First-principles data

1. rhombohedral Cu2AgAl2 (R-3m, no. 166): PET-OMat-S (machine-learned potential) compression modulus 111 GPa
2. monoclinic GaAl2P2As (Cm, no. 8): DFT-r2SCAN harmonic average of the effective mass of holes over crystal directions 0.338 m₀
3. orthorhombic Cu6InBi (Pmm2, no. 25): PBEsol+D3 average DOS within approximately ±0.2 eV of the Fermi level 0.299 states/eV per atom
4. tetragonal Ca3Cu2O4Cl2 (I4/mmm, no. 139): MACE-MPA-0 (machine-learned potential) volume 15.0 Å³ per atom
5. rhombohedral AgFeHf2O6 (R3, no. 146): r2SCAN+rVV10 (remark: doubtful: it includes the strain energy of another functional's geometry) ΔEf -2.61 eV/atom
6. B1 MgSe, +1.5% uniaxial deformation along [110], cell otherwise fixed: DFT-r2SCAN total (electronic + ionic) dielectric constant 18.4
7. K2GeF6 (P-3m1), -1% uniaxial strain along [0001]: DFT-PBEsol volume 14.1 Å³ per atom; vs experiment: unstrained K2GeF6 (P-3m1): volume = 14.13 Å³/atom (diffraction)
8. rhombohedral HfZrCN (R3m, no. 160): CHGNet 0.3.0 (machine-learned potential) volume 12.4 Å³ per atom
9. tetragonal Cs2LiGaI6 (P4/mmm, no. 123): WC average DOS within approximately ±0.2 eV of the Fermi level 0.304 states/eV per atom
10. orthorhombic ZrTi3S8 (C222, no. 21), biaxially strained by -0.5% in the (001) plane: MACE-MPA-0 (machine-learned potential) volume 21.0 Å³ per atom
11. orthorhombic KBiTi2O6 (Amm2, no. 38): RPBE (remark: doubtful: it includes the strain energy of another functional's geometry) ΔEf -2.25 eV/atom
12. trigonal Al2NP (P3m1, no. 156), biaxially strained by +1% in the (0001) plane: PET-MAD-S 1.6 (machine-learned potential) (remark: without LO-TO splitting) ω_max(Γ) 663 1/cm
13. hexagonal LaZn2B (P6_222, no. 180): SevenNet-l3i5 (machine-learned potential) (remark: without LO-TO splitting) ω_max(Γ) 550 1/cm
14. FeB-type HfSi (Pnma): DFT-PBE average DOS within approximately ±0.2 eV of the Fermi level 0.222 states/eV per atom
15. orthorhombic perovskite RbNbO3: DFT-PBE ΔEf -2.38 eV/atom
16. tetragonal BaSrO20 (P422, no. 89), -1% axial strain in the [110] direction: DFT (LDA) theoretical band-gap energy 0.00 eV